DFT results

FeB-type TiSi (Pnma), Mg substituting for Ti, 6.25% Mg
functional: DFT-LDA
average DOS within approximately ±0.4 eV of the Fermi level: 0.435 states/eV per atom

Fe2AlB2 MAB phase
functional: DFT (PBEsol)
average DOS within approximately ±0.4 eV of the Fermi level: 0.495 states/eV per atom
spin polarisation in the vicinity of the Fermi level: -5.79 %
largest local spin magnetic moment μ_spin: 1.208 μ_B
lab value: ordered moment = 1.22 μB (for Fe, 5 K, SQUID saturation magnetization per Fe atom)

Nb6CN2 (P-3m1), neutral N vacancy defect, 36 atoms/cell
functional: DFT (PBE)
average DOS within approximately ±0.4 eV of the Fermi level: 0.544 states/eV per atom

Pt3Ni5Si8 (Cm), neutral Si-on-Ni antisite (site 2 of 4), 32-atom cell
functional: DFT (PBE)
average DOS within approximately ±0.4 eV of the Fermi level: 0.305 states/eV per atom

D024 HfPd3 (P63/mmc), neutral Hf vacancy (site 1 of 2), 32-atom cell
functional: DFT (r2SCAN)
average DOS within approximately ±0.4 eV of the Fermi level: 0.401 states/eV per atom

Ti3Co3Si2Ge (P-6)
functional: DFT-LDA
average DOS within approximately ±0.4 eV of the Fermi level: 0.731 states/eV per atom

Hf2Si2PI (P4mm)
functional: DFT (r2SCAN)
average DOS within approximately ±0.4 eV of the Fermi level: 0.227 states/eV per atom

FeSiAs (F-43m), neutral Si vacancy defect, 24 atoms/cell
functional: DFT (PBEsol)
average DOS within approximately ±0.4 eV of the Fermi level: 0.807 states/eV per atom

HfTi3 (P4/mmm), Ta replacing Hf, site fraction 1/8
functional: LDA (VWN)
average DOS within approximately ±0.4 eV of the Fermi level: 1.714 states/eV per atom

TiMoS2Se2 (P3m1)
functional: DFT-LDA
average DOS within approximately ±0.4 eV of the Fermi level: 0.308 states/eV per atom

Ba2CuHgS4 (P4/mmm), neutral Cu vacancy defect, 32 atoms/cell
functional: DFT (PBE)
remark: doubtful
average DOS within approximately ±0.4 eV of the Fermi level: 0.185 states/eV per atom

Ti3C2Ge (P63/mmc)
functional: LAK
average DOS within approximately ±0.4 eV of the Fermi level: 0.285 states/eV per atom

In3Cu5O4 (P2), neutral interstitial H, 24 atoms/cell
functional: DFT (r2SCAN)
average DOS within approximately ±0.4 eV of the Fermi level: 0.125 states/eV per atom

Zr2CS MAX phase (P63/mmc), N replacing C, site fraction 1/8
functional: DFT-LDA
average DOS within approximately ±0.4 eV of the Fermi level: 0.247 states/eV per atom

CsKNO8I (I-4m2)
functional: DFT (PBE)
remark: doubtful: the average over energy may be far from the value at the Fermi level itself, and can even change the other way
average DOS within approximately ±0.4 eV of the Fermi level: 0.639 states/eV per atom

NbW2MoSe8 (Pmm2), neutral W vacancy (site 2 of 2), 24-atom cell
functional: rSCAN
average DOS within approximately ±0.4 eV of the Fermi level: 0.610 states/eV per atom

cubic ReO3 (Pm-3m), Ta substituting for Re, 12.5% Ta
functional: rSCAN
average DOS within approximately ±0.4 eV of the Fermi level: 0.237 states/eV per atom

breithauptite (NiSb)
functional: DFT (PBE)
average DOS within approximately ±0.4 eV of the Fermi level: 0.605 states/eV per atom

SrHfSb2 (R-3m)
functional: DFT-LDA
average DOS within approximately ±0.4 eV of the Fermi level: 0.267 states/eV per atom

NaBi (P4/mmm)
functional: DFT (PBEsol)
average DOS within approximately ±0.4 eV of the Fermi level: 0.380 states/eV per atom

W3ReS6Se2 (Cm)
functional: DFT (PBE)
remark: doubtful
average DOS within approximately ±0.4 eV of the Fermi level: 0.293 states/eV per atom

ScCoSn (Fmmm), Ni replacing Co, 25% Ni-doped
functional: DFT (PBE)
average DOS within approximately ±0.4 eV of the Fermi level: 0.958 states/eV per atom
spin polarisation in the vicinity of the Fermi level: 9.86 %
net spin magnetic moment per cell: 0.760 μ_B
largest local spin magnetic moment μ_spin: 0.131 μ_B

B2 IrAl, neutral Al vacancy defect, 32 atoms/cell
functional: LAK
remark: doubtful
average DOS within approximately ±0.4 eV of the Fermi level: 0.114 states/eV per atom

Co9S8 (I4/mmm)
functional: DFT-LDA
average DOS within approximately ±0.4 eV of the Fermi level: 0.452 states/eV per atom